First-principles data

When calcium thiosilicate [P21/m, no. 11] is calculated with GLLB-SC, the calculated bandgap energy is 4.80 eV.
We ran SG4 on La8O8Te3S [P4/mmm, no. 123] and found that its calculated bandgap energy is 2.03 eV.
We ran r²SCAN on Li2Lu2Pd2PbSi [R3m, no. 160] and found that its calculated bandgap energy is 0.38 eV.
We ran HISS on MoAu5 [P2/m, no. 10] (-1.6% (001) biaxial strain) and found that its calculated bandgap energy is 0.00 eV.
When carbon dioxide [P42/mnm, no. 136] is calculated with rVV10, the calculated bandgap energy is 6.22 eV.
We ran HSE06 on Mo3Au [Pm-3n] and found that its calculated bandgap energy is 0.00 eV.
When Cu3Au-type Ni3In (spin-polarized, FM) is calculated with PBEsol, the calculated bandgap energy is 0.00 eV. In experiments on Ni3In (P63/mmc), the band gap is 0 eV (a metal, no gap).
When Co3Pt2Al3 [R-3m, no. 166] is calculated with HSE06, the calculated bandgap energy is 0.00 eV.
When Ni2Fe2Co2Pd [Pm] (Pm order with 42% unlike pairs) is calculated with PBEsol, the calculated bandgap energy is 0.00 eV.
We ran LDA on C22H8NiO6S12 [P21/c, no. 14] (external pressure of 3 GPa) and found that its calculated bandgap energy is 0.44 eV.
When PbHfS3 [Pm-3m, no. 221] is calculated with HSE06, the calculated bandgap energy is 1.38 eV.
When Au2CdGeTe4 [Pmm2] is calculated with HSE06, the calculated bandgap energy is 0.00 eV.